1. LaAuCuGa2 in P4/nmm, (110) surface, 6.5 Å film: r2SCAN density of states within about 0.2 eV of the Fermi level 0.813 states/eV per atom
2. Ni₉Hf₄Ti₅ in P31m, no. 157: MACE-MPA-0 (machine-learned potential) volume 14.8 Å³ per atom
3. Ba2OsRhO6 in R-3: PBEsol volume 12.9 Å³ per atom
4. TiMn2Ga3, (100) film, about 8 Å thick ({110} on the underlying tetragonal axes), with Al for the outermost Ga: PBEsol net magnetic moment 0.73 μB per atom
5. Nb₅Te₄ in I4/m, no. 87, Lu_Nb (7-fold site), 1 in 15: PBEsol density of states within about 0.4 eV of the Fermi level 0.594 states/eV per atom
6. InAu₂SbBi₂ in R3m, no. 160, (112̄0) slab, 4.7 Å film: r2SCAN ionization potential 4.23 eV
7. MgTe in R-3m, neutral Te vacancy, 28-atom cell: HSE06+D3(BJ) theoretical widest gap near the Fermi level 2.217 eV, theoretical gap between filled and empty levels 2.217 eV [lab value: undoped MgTe (phase not stated): band gap 3.49 eV]
8. KInO₂ in P6₃/mmc, no. 194, (112̄0) slab, 6.6 Å film: r2SCAN+D4 electron affinity 2.10 eV
9. Pd2SeS3 in Pc, sheet, 3 layers: r2SCAN+rVV10 electron affinity 4.77 eV
10. Ag₂ClBr in Fmm2, no. 42, (010) slab, 11.8 Å film: WC (remark: doubtful: it includes the strain energy of another functional's geometry) surface energy 0.11 J/m²
11. Ta₅Mo₄Co, slab cut parallel to the (110) plane, about 9 Å thick: HSE06 density of states within about 0.2 eV of the Fermi level 0.614 states/eV per atom
12. ScCr₆Ge₆ in P6/mmm, no. 191, (101̄1) slab, 7.6 Å film: r2SCAN (remark: doubtful: the cells may be in different spin or electronic states, so their differences needn't come from the stated change) net magnetic moment 0.56 μB per atom
13. Sb₂S₂Se in R3̄m, no. 166, P_Se, 1 in 7: BLYP+D3 theoretical widest gap near the Fermi level 0.602 eV, theoretical gap between filled and empty levels 0.000 eV [lab value: Sb2S2Se (alloy, Pnma): band gap 1.42 eV (film, optical transmission)]
14. InGeTe₃ in P2₁/m, no. 11, (010) slab, 6.4 Å film: HSE06 work function 5.55 eV
15. ScAlO₃, slab cut parallel to the (010) plane, about 8 Å thick (on the ordered crystal's own axes): PBEsol theoretical smallest direct gap 3.778 eV
16. Hg₅SSeTe₃ in Cm, no. 8, As_Te (site 3 of 3), 1 in 9: rMS-RPBEl (remark: doubtful: it includes the strain energy of another functional's geometry) substitution energy 0.83 eV
17. chalcopyrite MgGeP₂, Se_Ge, 12.5% Se: r2SCAN theoretical widest gap near the Fermi level 0.574 eV, theoretical gap between filled and empty levels 0.574 eV [lab value: undoped MgGeP2 (sphalerite, F-43m): band gap 2.0 eV]
18. Fe₃Al₂Si₃ in P1̄, no. 2, W_Al (15-fold site), 1 in 8: optB86b-vdW (remark: doubtful: the moment doesn't fit the electron count, so bands are partly filled on this k-mesh) net spin moment of the cell 1.297 μB, largest spin moment on one atom 0.305 μB
19. CaCu2Al2 in P4/nmm: MS-PBEl (remark: doubtful: it includes the strain energy of another functional's geometry) formation energy -0.25 eV per atom
20. Zr₂TiVS₈ in P3̄m1, no. 164: rVV10 largest spin moment on one atom 1.120 μB
21. B₆P₂AsSb₃ in P3m1, no. 156, V_Sb⁰ (site 2 of 3), 48-atom cell: PBEsol (remark: doubtful: the moment doesn't fit the electron count, so bands are partly filled on this k-mesh) theoretical gap between filled and empty levels 0.000 eV
22. Pd₄CuIn in C2/m, no. 12, (110) slab, 10.4 Å film: LDA density of states within about 0.2 eV of the Fermi level 0.517 states/eV per atom
23. Mg₂Au₉Ag in P4/mmm, no. 123: r2SCAN+rVV10 density of states within about 0.4 eV of the Fermi level 0.275 states/eV per atom
24. GeSbTe₃ in R3̄, no. 148, 2D sheet, 2 layers: rVV10 theoretical smallest direct gap 0.617 eV